First-principles data

- Cd4STe3 (space group I-42m): HSE06 hybrid DFT volume 32.6 Å³ per atom
- zinc-blende GaAs (space group F-43m), +3% uniaxial strain along [001]: Tersoff (force field) volume 22.9 Å³ per atom [expt.: unstrained GaAs (F-43m): volume 22.59 Å³/atom (diffraction)]
- Sn5SiN8 (space group Pm): r2SCAN meta-GGA volume 15.3 Å³ per atom
- tetragonal ordered InP$_{0.25}$As$_{0.75}$ (space group I$\bar{4}$2m): r2SCAN meta-GGA volume 27.8 Å³ per atom
- triclinic AgCuCdGeSe$_3$S (space group P1): PET-OMAD-S+D3(BJ) (machine-learned potential) volume 22.4 Å³ per atom
- orthorhombic ordered Sn$_{0.4}$Si$_{0.6}$ (space group Imm2), at p = 4.5 GPa: HISS volume 23.8 Å³ per atom
- hexagonal ordered Ti$_{0.5}$Zr$_{0.5}$B$_2$ (space group P6/mmm): LAK volume 9.6 Å³ per atom
- rhombohedral Hf$_2$GaN (space group R3m): HSE06 hybrid DFT volume 15.5 Å³ per atom
- monoclinic HfTaPt$_{10}$ (space group C2/m), under biaxial strain of -3% in the (001) plane: r2SCAN meta-GGA volume 15.3 Å³ per atom
- cubic HfPdCu$_4$ (space group F$\bar{4}$3m): r2SCAN meta-GGA volume 13.3 Å³ per atom
- TaNiSi (space group F-43m), at 5 GPa: AM05 volume 14.3 Å³ per atom
- trigonal ordered Ge$_{0.25}$Si$_{0.75}$ (space group P3m1), under biaxial strain of +1.2% in the (0001) plane: GGA-PBEsol volume 21.0 Å³ per atom
- orthorhombic Hg$_2$Cd$_3$S$_2$Te$_3$ (space group Imm2): Stillinger-Weber (force field) volume 30.0 Å³ per atom
- orthorhombic Ti$_2$Rh$_2$Co$_3$Ni (space group Fmmm), +1.2% axial strain in the [001] direction: r2SCAN meta-GGA volume 12.2 Å³ per atom
- TiMo2Si2C5 (space group R3m), -1% biaxial strain in the (0001) plane: HSE06 hybrid DFT volume 11.5 Å³ per atom
- monoclinic Fr$_3$Cs$_3$H$_2$F$_4$ (space group C2/m): GGA-PBEsol volume 28.5 Å³ per atom
- orthorhombic LaZnAl (space group Imm2): N12 volume 22.5 Å³ per atom
- orthorhombic ordered AlP$_{0.5}$Sb$_{0.5}$ (space group Pmc2$_1$), -1.2% axial strain in the [001] direction: MACE-MPA-0 (machine-learned potential) volume 24.7 Å³ per atom
- hexagonal InGaSe$_3$ (space group P6$_3$/mmc): GGA-PBEsol volume 24.6 Å³ per atom
- orthorhombic W$_3$Zn$_2$CdMg$_6$ (space group Fmmm): HSE06 hybrid DFT volume 17.3 Å³ per atom
- orthorhombic Rh$_2$Cd$_3$In (space group Fmmm): HSE06 hybrid DFT volume 20.9 Å³ per atom
- rhombohedral LiAlSn$_2$O$_6$ (space group R3): r2SCAN-L volume 10.6 Å³ per atom
- rhombohedral Li$_2$TaBiO$_6$ (space group R3): GGA-PBEsol volume 11.0 Å³ per atom
- tetragonal Y$_3$RhZn$_2$ (space group P4/mmm): vdW-DF3-opt1 volume 21.0 Å³ per atom